According to vdW-DF-cx, the (001) surface of LaTe3 (space group P21/m) has an electron work function of 5.60 eV. In the lab, LaTe3 (Cmcm) shows a work function of 4.7 eV (film, 20 nm, (010) face, Kelvin probe force microscopy immediately after exfoliation).
At the BEEF-vdW level, Cu2NS4 (space group C2/m) (compare: mixture) (remark: relaxed again to a volume 9% larger than its try's) shows a formation energy calculated with the BEEF-vdW functional of -0.034 eV/atom, a formation energy uncertainty from the BEEF-vdW ensemble of 0.081 eV/atom, an ensemble spread of the energy of decomposition into competing phases of 9 meV per atom and a share of ensemble functionals that energetically favor it over the mixture of competing phases of 0.00 %.
According to r2SCAN+rVV10, the (001) face of Cu<sub>2</sub>AuPS<sub>4</sub> (space group #121) has a γ<sub>surf</sub> of 0.48 J/m^2.
At the HSE06 level, CsCuThTe<sub>3</sub> (space group #63) shows a V/N of 37.4 Å3/atom.
According to r2SCAN, Nb<sub>2</sub>Mo<sub>2</sub>MnBeAlSi (space group #69) has a largest local moment of 2.84 μB, a μ_0M_s of 0.00 T, an abs((N_↑ − N_↓)/(N_↑ + N_↓)) at E<sub>F</sub> of 0.00 % and an energy change from FM to the most stable non-FM ordering of -83 meV per magnetic atom.
At the r2SCAN level, the (20-25) surface of La2Pd6B (space group R-3m) shows an electron work function of 3.85 eV.
At the r2SCAN level, CuGe (space group #198) shows a formation enthalpy of 0.31 eV/atom.
According to r2SCAN, the (01-18) surface of CuPt-ordered Ga2AsP (space group R3m) has a γ<sub>surf</sub> of 0.80 J/m^2.
At the r2SCAN level, a neutral O vacancy in CaBAsO5 (space group P21/c) (O-rich) shows an E<sub>form</sub> of 2.11 eV.
According to r2SCAN, BaNb<sub>3</sub>O<sub>6</sub> (space group #193) has a V/N of 15.0 Å3/atom. When BaNb3O6 (R3m) is measured, the volume is 13.19 Å³/atom (diffraction).
According to a learned potential, on a structure that the potential relaxed and DFT didn't, Nd6ScMg22 (space group R3m) has a V<sub>MLIP</sub> (MLIP-relaxed geometry, not DFT-relaxed) of 25.53 Å3/atom, an E<sub>f</sub> (MLIP energy and geometry, not DFT-relaxed) of -0.040 eV/atom and a ML-potential decomposition energy (negative if stable, structure relaxed by the potential and not by DFT) of 54 meV per atom.
According to r2SCAN0, PtSi23O48 (space group Cmmm) has a formation enthalpy of -2.85 eV/atom.
At the r2SCAN level, Nb<sub>2</sub>HgC (space group #164) shows a V/N of 15.8 Å3/atom.
At the r2SCAN+rVV10 level, LaAlGeTe (space group P-3m1) shows a density of 5.22 g cm⁻³, an E<sub>compound</sub> − E<sub>competing</sub> phases of 156 meV per atom, an E<sub>coh</sub> of 4.49 eV/atom and a total density of states (TDOS) at E<sub>F</sub> of 0.16 per eV per atom.
According to r2SCAN, MgIrO<sub>4</sub> (space group #14) has a V/N of 10.8 Å3/atom.
According to the study of a defect (r2SCAN, against HSE06's band edges), N on O's site in BaSrBiTaO6 (space group Pc) has a defect formation energy at mid-gap under the most favorable growth conditions of 2.46 eV.